First-principles data

V2Fe (P-3m1), at 7.5 GPa by MACE-MPA-0 (machine-learned potential) -> average volume per atom 12 Å³ per atom
Sn₃Mg₃Se₅Te (P3m1, no. 156) by CAM-B3LYP -> average volume per atom 33 Å³ per atom
Pb3MgSe4 (R-3m) by PET-MAD-S 1.6 (machine-learned potential) -> average volume per atom 27 Å³ per atom
BaSrCa₂O₂Te₂ (P3m1, no. 156) by PBEsol -> average volume per atom 28 Å³ per atom
CaSnO₂S (P4mm, no. 99) by SevenNet-l3i5 (machine-learned potential) -> average volume per atom 18 Å³ per atom
MgAu₂Sn (P4/mmm, no. 123) by PET-OMAD-S (machine-learned potential) -> average volume per atom 19 Å³ per atom
Cu2SnS2Se (Imm2) by HSE06 -> average volume per atom 21 Å³ per atom
SrZnInSi₂ (Imm2, no. 44) by HSE06 -> average volume per atom 22 Å³ per atom
Be₂HgZnS₄ (R3m, no. 160) by OFR2 -> average volume per atom 18 Å³ per atom
BaBiPO₆ (P312, no. 149) by r²SCAN+D3(BJ) -> average volume per atom 14 Å³ per atom
AuRhS₂ (R3̄m, no. 166) by HSE06 -> average volume per atom 19 Å³ per atom
anticotunnite dilithium oxide, +1% uniaxial deformation along [010] by AM05 -> average volume per atom 8 Å³ per atom; vs experiment: unstrained Li2O (Fm-3m): volume 8.22 Å³/atom (diffraction)